First-principles data

| Formula | Space group | Case | Method | Remark | Result | experiment |
|---|---|---|---|---|---|---|
| C5Cr4Ta | R-3m | spins ferromagnetic | DFT-PBEsol | - | maximum spin magnetic moment on a single atom 1.452 Bohr magnetons | - |
| Ba2MnMoO6 | I4/mmm | - | DFT (LDA) | not the ground state | maximum spin magnetic moment on a single atom 4.090 Bohr magnetons | Ba2MnMoO6 (cubic rock-salt-ordered double perovskite, Fm-3m): ordered moment = 4.04 μB (powder, for Mn, neutron diffraction) |
| Br4CsFe | P4/mmm | on the lattice of RbFeBr4 | DFT-r2SCAN | - | maximum spin magnetic moment on a single atom 3.783 Bohr magnetons | - |
| Ag2F7Ni2 | C2/m | - | PBE+U | - | maximum spin magnetic moment on a single atom 1.840 Bohr magnetons | - |
| InCrBr3 | P21/c | -1.5% biaxial strain in the (001) plane | rev-vdW-DF2 | - | maximum spin magnetic moment on a single atom 3.640 Bohr magnetons; strain energy Es 1.082 meV atom⁻¹; avg. in-plane stress (+ = tension) -0.376 GPa | - |
| O17Sr8V4 | Imm2 | - | DFT-r2SCAN | - | maximum spin magnetic moment on a single atom 1.660 Bohr magnetons | - |
| HgO8V3Y | Cmc21 | - | DFT-r2SCAN | - | maximum spin magnetic moment on a single atom 1.750 Bohr magnetons | - |
| NiMn2SnO6 | R3 | - | WC | - | maximum spin magnetic moment on a single atom 3.812 Bohr magnetons | - |
| CoKO2 | I-4 | +1.5% biaxial strain in the (001) plane | PBEsol+U | - | maximum spin magnetic moment on a single atom 2.803 Bohr magnetons | - |
| MgMn2Te3 | P-3m1 | on the lattice of CdMn2Te3 | DFT-PBEsol | - | maximum spin magnetic moment on a single atom 4.115 Bohr magnetons | - |
| Ba2FeIn2O6 | C2/m | - | PBE+U | - | maximum spin magnetic moment on a single atom 3.600 Bohr magnetons | - |
| HfNbO8Ti2 | Cmm2 | at 10 GPa | DFT-r2SCAN | - | maximum spin magnetic moment on a single atom 0.377 Bohr magnetons | - |
| Cl3CsTi | P63/mmc | -1.5% biaxial strain in the (0001) plane, other dimensions held | vdW-DF-cx | doubtful: the k-mesh, or the interpolation on it, may be too coarse | maximum spin magnetic moment on a single atom 0.979 Bohr magnetons | - |
| Al2B4Gd2Re3 | C2/c | - | PBE+U | - | maximum spin magnetic moment on a single atom 6.920 Bohr magnetons | - |
| Na3PdMnO4 | Cmcm | - | DFT-r2SCAN | - | maximum spin magnetic moment on a single atom 3.610 Bohr magnetons | - |
| TiVSn2S8 | C2/m | - | DFT-HSE06 | - | maximum spin magnetic moment on a single atom 0.957 Bohr magnetons | - |
| K6NiO4 | P63mc | - | PBE+U | - | maximum spin magnetic moment on a single atom 1.770 Bohr magnetons | - |
| K2O3RbV | P213 | - | PBE+U | - | maximum spin magnetic moment on a single atom 0.000 Bohr magnetons | - |
| grattarolaite (Fe3O7P) | - | - | DFT-PBEsol | - | maximum spin magnetic moment on a single atom 4.204 Bohr magnetons | ordered moment = 4.14 μB (rhombohedral, for Fe, neutron powder diffraction) |
| O13Pb4SeV3 | R3m | - | DFT-r2SCAN | - | maximum spin magnetic moment on a single atom 1.000 Bohr magnetons | - |
| calcite-type CNiO3 | - | - | LDA+U | - | maximum spin magnetic moment on a single atom 1.667 Bohr magnetons | ordered moment = 1.9 μB (for Ni, at 4.5 K, by neutron diffraction, on a powder) |
| CuMnO2 | P-1 | -1.2% biaxial strain in the (100) plane | vdW-DF-cx | - | maximum spin magnetic moment on a single atom 3.462 Bohr magnetons; strain energy Es 2.104 meV atom⁻¹; avg. in-plane stress (+ = tension) -2.549 GPa | unstrained CuMnO2 (triclinic low-temperature crednerite (C-1 setting), P-1): ordered moment = 3.03 μB (for Mn, 4 K, neutron powder diffraction) |
| Cr2Lu3Si3 | Cmcm | - | DFT-PBE | - | maximum spin magnetic moment on a single atom 2.150 Bohr magnetons | - |
| CeTe3 | - | free-standing 2D crystal, +2% biaxial strain in its plane | r2SCAN+rVV10 | - | maximum spin magnetic moment on a single atom 0.831 Bohr magnetons | - |